First-principles data

| formula | symmetry | system | measured | functional | result |
|---|---|---|---|---|---|
| olivine Cd2GeO4 | - | - | - | PBE | formation energy -1.36 eV/atom |
| C15 HfZn2 | Fd-3m | - | Debye temperature = 289 K (cubic Laves, MgCu2 type, calorimetric, low-temperature heat capacity) | HSEsol | Debye temperature 358 K |
| CaZn2N2 | P-3m1 | structure from r2SCAN relaxation | band gap = 1.8 eV (trigonal P-3m1, powder, 300 K, diffuse reflectance) | r2SCAN with spin-orbit coupling | calculated band gap 1.12 eV |
| sillenite Bi12TiO20 | - | - | - | PBE0 | formation energy -1.33 eV/atom |
| C15 HfCo2 | Fd-3m | - | a = 6.896 Å (C15, 298 K) | revPBE | lattice constant a 6.931 Å |
| perovskite KCoF3 | Pm-3m | - | volume = 13.49 Å³/atom (diffraction) | r2SCAN+D4 | volume 13.2 Å³/atom |
| bytízite (Cu3SbSe3) | - | - | band gap = 0.95 eV (powder, 295 K, optical absorption edge) | LAK | calculated band gap 0.95 eV |
| pyrope (Mg3Al2Si3O12) | - | - | - | revPBE+D3 | highest phonon at Γ with LO-TO splitting 1043 cm⁻¹ |